Simulation summary

Formula, Symmetry, System, measured, Functional, Remark, Result
antifluorite Rb2Se, Fm-3m, -, -, PBEsol, -, ν_VRH 0.302; longitudinal sound velocity v_l (polycrystalline) 2.741 km/s; transverse sound velocity v_t of the polycrystalline aggregate 1.458 km/s; Θ_D (elastic) 139.8 K
TaHfC2, P-3m1, -, -, LDA, -, Θ_D (elastic) 521.2 K
C15 TaBe2, -, -, -, PBEsol, -, room-temperature resistivity 39.3 μΩ cm
perovskite KTaO3, -, (001) plane strained biaxially by +2%, -, PBEsol, -, strain energy per atom 14.47 meV per atom; mean in-plane stress (negative in compression) 9.009 GPa
zinc-blende InP, F-43m, under an applied pressure of 4 GPa, "InP (zinc blende (B3), F-43m) at ambient pressure: highest zone-centre phonon 306.9 cm⁻¹ (confocal micro-Raman)", PBEsol, without LO-TO splitting, maximum zone-center phonon frequency (no LO-TO splitting) 317 cm^-1
normal spinel Mg2TiO4, -, -, -, rigid-ion Morse (force field), -, average volume per atom 10.8 Å³/atom
fluorite-type VH2, -, -, -, PBEsol, -, B_0 191 GPa
wurtzite ZnS, P6_3mc, -, "ZnS (wurtzite, P63mc): thermal conductivity 27 W/(m K) (in the basal plane); ZnS (zincblende, F-43m): thermal conductivity 0.26 W/(cm K) (300 K)", PBEsol, -, "minimum optical phonon frequency ω_min at the Γ point (imaginary modes negative) 68.96 cm^-1; κ_l,avg (300 K) 43.11 W/m·K; lattice thermal conductivity κ_⊥ (normal to c) at 300 K 43.18 W/m·K"
wurtzite AlN, P63mc, -, "AlN (F-43m): highest zone-centre phonon 646 cm⁻¹ (film, infrared spectroscopic ellipsometry)", PBEsol, without LO-TO splitting, maximum zone-center phonon frequency (no LO-TO splitting) 715 cm^-1
tetragonal VWC, I-4m2, -, -, r2SCAN, -, average volume per atom 11.8 Å³/atom
YMgGe, P63/mmc, on the lattice of YAuGe, -, PBEsol, -, density of states within about 0.2 eV of the Fermi energy 0.515 states/eV per atom
bcc V, -, "+1.5% [001] uniaxial strain, lateral dimensions fixed", -, PET-OMat-S (machine-learned potential), -, strain energy per atom 2.131 meV per atom; axial stress under uniaxial loading (tensile positive) 3.352 GPa